## filled skutterudite CeOs₄P₁₂
HSE06 hybrid DFT results
Ce spin moment: 0.90 μ_B

## B1 lithium chloride, structure relaxed at the r²SCAN level
B3LYP results
calculated direct band gap: 8.21 eV
experimental value: band gap = 9.4 eV